First-principles data

| compound | space group | functional | average volume per atom [A^3/atom] | experiment |
|---|---|---|---|---|
| InGa3Sb3As | #31 | r2SCAN+rVV10 | 28.3 | - |
| Zn3Be8GaTe12 (zinc beryllium gallium telluride) | #1 | r2SCANh | 24.6 | - |
| RbSc2SnO2 (rubidium scandium tin oxide) | #164 | DFT (r2SCAN) | 17.7 | - |
| Pt2Al2Si (platinum aluminum silicide) | #164 | DFT (r2SCAN) | 15.7 | - |
| Ag8Mn7ThF48 (silver manganese thorium fluoride) | #2 | hybrid DFT (HSE06) | 14.4 | - |
| MgSnO3 | P-31c | DFT (r2SCAN) | 11.6 | - |
| Na6Mg3Ge4Se12 | P2 | DFT (r2SCAN) | 24.1 | - |
| Ca4Ga7AlO16 | P21 | DFT (r2SCAN) | 12.9 | - |
| beryllium aluminate | #74 | DFT (r2SCAN) | 8.2 | BeAl2O4 (Pnma): volume = 8.14 Å³/atom (diffraction) |
| cubic inverse perovskite Ca3SiO | - | DFT (r2SCAN) | 20.7 | Ca3SiO (Pnma): volume = 20.98 Å³/atom (diffraction) |
| intermetallic Zr4Mn3Fe3Ni2 | #166 | DFT (r2SCAN) | 15.2 | - |
| MgSc8SiS10 | #2 | DFT (r2SCAN) | 19.8 | - |
| Ba16Sr7PtU8O48 | #2 | hybrid DFT (HSE06) | 17.1 | - |
| ordered Mg0.5Zn0.5O | #227 | DFT (r2SCAN) | 9.5 | - |
| Pb21BiV6O28(PO4)7 | #146 | r2SCAN+rVV10 | 14.4 | - |
| TaIrPd2 | I4/mmm | DFT (r2SCAN) | 15.1 | - |
| intermetallic NiAg4Au11 | #139 | DFT (r2SCAN) | 17.0 | - |
| Pt2Ti13N12 (platinum titanium nitride) | #139 | DFT (r2SCAN) | 10.5 | - |
| CrTaMo2O10 (chromium tantalum molybdenum oxide) | #85 | r2SCAN+U | 13.1 | - |
| PoS | Cccm | r2SCAN+rVV10 | 28.7 | - |
| Li2MgHfZrN4 | P3m1 | DFT (r2SCAN) | 11.2 | - |
| CeTi7O16 (cerium titanium oxide) | #8 | DFT (r2SCAN) | 12.1 | - |
| Li2BiNbO6 (lithium bismuth niobium oxide) | #146 | r2SCANh | 10.9 | - |
| CsSc16N16 (cesium scandium nitride) | #121 | DFT (r2SCAN) | 13.7 | - |